Calculated properties

r²SCAN+rVV10 predicts that a neutral He interstitial (He_i) in Au3TlO6 (C2/m) (simulation box of 30 atoms) has a computed widest gap in the density of states around EF of 1.312 eV and a computed occupied-unoccupied gap of 1.312 eV.
r²SCAN+D3(BJ)-ATM predicts that Cl substituting for S in Cs2CdS2 (Ibam) (1 in 12) has a computed widest gap in the density of states around EF of 1.433 eV and a computed occupied-unoccupied gap of 0.586 eV.
DD-RSH-CAM gives a Sn atom occupying a Bi lattice site (Sn_Bi) (3-fold site) in Bi2OS2 (Cmc2_1) (site fraction 1/12) a computed widest gap in the density of states around EF of 0.583 eV, a computed occupied-unoccupied gap of 0.580 eV, a net spin magnetization integrated over the cell of 1 Bohr magnetons and a maximum local spin moment of 0.133 Bohr magnetons. Experiment gives Bi2OS2 (P4/nmm) an optical gap of 0.99 eV (from a Tauc plot that assumes a direct transition, at an unstated temperature, by diffuse reflectance, on a powder).
DFT-HSE06 predicts that 2H-CrS2 has a computed widest gap in the density of states around EF of 0.998 eV and a computed occupied-unoccupied gap of 0.998 eV.
DFT-HSE06 gives a neutral missing Se atom (v_Se) (site 3 of 4) in Zn5Hg2Se7 (Imm2) (simulation box of 28 atoms) a computed widest gap in the density of states around EF of 1.789 eV and a computed occupied-unoccupied gap of 1.789 eV.
DFT-r2SCAN gives a Te atom occupying an I lattice site (Te_I) (3-fold site) in Li3Cs2I5 (C2/m) (with 6.67% tellurium) a computed widest gap in the density of states around EF of 3.103 eV and a computed occupied-unoccupied gap of 0.958 eV.
DFT-HSE06 gives a neutral missing B atom (v_B) in AlInB2N4 (Pmm2) (simulation box of 32 atoms) a computed widest gap in the density of states around EF of 1.939 eV, a net spin magnetization integrated over the cell of 3 Bohr magnetons and a maximum local spin moment of 0.529 Bohr magnetons.
DFT-HSE06 gives Ga substituting for Tl in AuTlBr4 (C2/m) (20% Ga) a computed widest gap in the density of states around EF of 1.488 eV and a computed occupied-unoccupied gap of 1.488 eV.
HISS predicts that an Au atom occupying a Cu lattice site (Au_Cu) in a sheet of CrCu2S4 (site fraction 1/8) has a computed widest gap in the density of states around EF of 1.451 eV and a computed occupied-unoccupied gap of 1.451 eV.
B1WC gives InSc2N3 (Pmmm) a computed widest gap in the density of states around EF of 1.764 eV and a computed occupied-unoccupied gap of 1.764 eV.
rev-vdW-DF2 predicts that Ge8Ru2AsP7 (P1) (intermediate pair) has a computed widest gap in the density of states around EF of 0.968 eV and a computed occupied-unoccupied gap of 0.968 eV.
DFT-HSE06 gives Al3Ga2ScN6 (P3m1) a computed widest gap in the density of states around EF of 4.023 eV and a computed occupied-unoccupied gap of 4.023 eV.
DD-r²SCANH predicts that an In atom occupying a Zn lattice site (In_Zn) in ZnMgS2 (P-4m2) (site fraction 1/8) has a computed widest gap in the density of states around EF of 2.672 eV, a computed occupied-unoccupied gap of 1.110 eV, a net spin magnetization integrated over the cell of 1 Bohr magnetons and a maximum local spin moment of 0.270 Bohr magnetons.
DD-r²SCANH predicts that a Ge atom occupying a Ga lattice site (Ge_Ga) in Ga2SrB2O7 (R32) (with 12.5% germanium) has a computed widest gap in the density of states around EF of 4.528 eV, a computed occupied-unoccupied gap of 3.053 eV, a net spin magnetization integrated over the cell of 1 Bohr magnetons and a maximum local spin moment of 0.286 Bohr magnetons.
B3LYP predicts that a neutral Ti-on-Sr antisite defect (Ti_Sr) (site 2 of 4) in Ti8Sr5Ba3O24 (P4/mmm) (simulation box of 40 atoms) (remark: doubtful: the cell's symmetry or starting geometry may have kept it from a lower structure) has a computed widest gap in the density of states around EF of 1.940 eV and a computed occupied-unoccupied gap of 1.453 eV.
HISS+SOC gives a neutral In-on-Ga antisite (site 3 of 3) in In4Ga3AlSb8 (Cm) (32-atom cell) a computed widest gap in the density of states around EF of 0.395 eV and a computed occupied-unoccupied gap of 0.395 eV.